Simulation summary

Crystal & Space group & Case & Method & Remark & Result & observed \\
\hline
AlGaPbBr$_6$ & R3 & +0.5% uniaxial strain along [11-20] & SevenNet-0+D3(BJ) (machine-learned potential) & - & energy difference ΔE with respect to the unstrained lattice 0.025 meV atom⁻¹; tension-positive uniaxial stress 0.057 GPa & - \\
chromium phosphate (CrPO$_4$) & Cmcm & at 15 GPa & GGA-PBEsol & - & magnetic moment per atom 0.50 μ_B/atom & - \\
NaCl-type lanthanum antimonide & - & - & GGA-PBEsol & - & density ρ 6.442 g/cc; average distance from each atom to its closest neighbor 3.227 Å; a 6.453 Å; ⟨d⟩ from the La site to its 6 NNs 3.227 Å & a = 6.49 Å (powder, X-ray diffraction) \\
KGdTe$_2$ & R$\bar{3}$m & - & HSE & - & computed band-gap energy 1.66 eV & - \\
Fe$_4$CoSn$_4$ & I4/m & - & r²SCAN & - & average volume per atom 18.5 Å3/atom & - \\
UCuGe & P-6m2 & - & rVV10 & - & average volume per atom 19.8 Å3/atom & - \\
RbY$_2$TlSe$_4$ & P$\bar{6}$m2 & -1% biaxial strain in the (11-20) plane & HSE & doubtful & conduction-band effective mass 0.68 m_e & - \\
Cu$_2$GaAlO$_4$ & P$\bar{3}$m1 & +1.6% biaxial strain in the (0001) plane & revTPSS & - & energy difference ΔE with respect to the unstrained lattice 4.192 meV atom⁻¹; average in-plane normal stress (+ tensile, − compressive) 4.694 GPa & - \\
CoPt2Cu3 & Pmmm & +1% biaxial strain in the (001) plane & EAM (force field) & - & energy difference ΔE with respect to the unstrained lattice 1.833 meV atom⁻¹; average in-plane normal stress (+ tensile, − compressive) 2.388 GPa & - \\
M-yttrium tantalate & - & - & LAK & doubtful: it includes the strain energy of another functional's geometry & structural energy difference relative to the P2/c form 1.84 meV atom⁻¹ & - \\
YSiGe & P$\bar{6}$m2 & P-6m2 order with 33% unlike pairs & GGA-PBEsol & - & E − E(P6/mmm ordering) -0.779 meV atom⁻¹ & - \\
Co$_5$PdNi$_2$ & R3m & at 15 GPa & MACE-MPA-0 (machine-learned potential) & - & average volume per atom 10.9 Å3/atom & - \\
CaGeTe$_2$ & Imma & - & r²SCAN & - & ΔE$_f$ -0.90 eV per atom & - \\
Ti$_8$Mn$_3$Ag & P4/mmm & - & GGA-PBEsol & - & D(E) averaged from about 0.4 eV below to about 0.4 eV above E$_F$ 1.220 states/eV per atom & - \\
P$_4$SO$_6$ & P2$_1$/c & - & PET-OMat-S+D3(BJ) (machine-learned potential) & - & lowest optical-branch frequency at the BZ center (negative for an imaginary mode) 39.67 cm-1 & - \\
Co$_2$NiAl$_3$ & P4/mmm & - & r²SCAN & - & ΔE$_f$ -0.60 eV per atom & - \\
CaNi$_2$Sb$_2$ & I4/mmm & - & BEEF-vdW & - & average volume per atom 21.1 Å3/atom & - \\
Hf$_2$TeSH$_2$Br$_2$ & Pm & - & GW (G0W0 from r2SCAN) & - & computed E$_g$^dir 2.749 eV; median optical transition energy 6.327 eV & - \\
La$_2$Au$_2$CuPt$_3$ & Cm & +2.4% biaxial strain in the (001) plane, other dimensions held & GGA-PBEsol & - & energy difference ΔE with respect to the unstrained lattice 17.18 meV atom⁻¹; average in-plane normal stress (+ tensile, − compressive) 5.639 GPa & - \\
ZrMnPt$_2$ & I$\bar{4}$m2 & spins parallel & GGA-PBEsol & - & magnetic moment per atom 0.90 μ_B/atom & - \\
Au5Zn4Pb & P4/mmm & - & HSE & doubtful: it includes the strain energy of another functional's geometry & ΔE$_f$ -0.19 eV per atom & - \\
In$_2$Ga$_2$SeTe$_3$ & R3m & -1.2% biaxial strain in the (0001) plane & N12 & doubtful & D(E) averaged from about 0.2 eV below to about 0.2 eV above E$_F$ 0.350 states/eV per atom & - \\
TaSiNi12Ga2 & I4/mmm & - & GGA-PBEsol & - & D(E) averaged from about 0.4 eV below to about 0.4 eV above E$_F$ 0.753 states/eV per atom & - \\
ytterbium arsenate (YbAsO$_4$) & I4$_1$/amd & -3% uniaxial strain along [001] & MACE-MPA-0 (machine-learned potential) & - & average volume per atom 14.0 Å3/atom & unstrained YbAsO4 (I41/amd): volume = 12.64 Å³/atom (293 K, diffraction) \\
C$_{28}$H$_{15}$N$_5$ & P$\bar{1}$ & at 1 GPa & rVV10 & - & D(E) averaged from about 0.4 eV below to about 0.4 eV above E$_F$ 0.099 states/eV per atom & - \\
Cd6MgZnS6Se2 & Fmm2 & +1.2% biaxial strain in the (010) plane & HSE & - & computed band-gap energy 2.03 eV & - \\
PbO2 & Fm-3m & at 4.5 GPa & r²SCAN & - & average volume per atom 12.3 Å3/atom & PbO2 (P42/mnm) at ambient pressure: volume = 13.87 Å³/atom (diffraction) \\
W2Ru2Cu3Ni & Cmmm & - & HSE & doubtful: it includes the strain energy of another functional's geometry & E − E(Fmmm ordering) -3.993 meV atom⁻¹ & - \\
InGa3P3As & R3m & - & M05 & - & computed E$_g$^dir 1.890 eV & - \\
Co8Pt & I4/mmm & - & GGA-PBEsol & - & D(E) averaged from about 0.2 eV below to about 0.2 eV above E$_F$ 1.056 states/eV per atom; spin polarization near the Fermi level -66.94 %; Hill-averaged shear modulus G$_H$ 118.1 GPa; VRH Young's modulus 305.1 GPa; elastic stiffness constant C$_{11}$ 431.8 GPa; elastic stiffness constant C$_{12}$ 106.5 GPa & - \\
Cu2HgSnS4 & I-42m & -1% biaxial strain in the (001) plane & N12-SX & - & computed E$_g$^dir 0.803 eV & unstrained Cu2HgSnS4 (I-42m): band gap = 0.83 eV (powder, UV/Vis/NIR diffuse reflectance) \\
R-niobium pentoxide & - & - & LDA & - & conduction-band effective mass 0.65 m_e & Nb2O5 (phase not stated): electron mass = 3 m_e (density-of-states) \\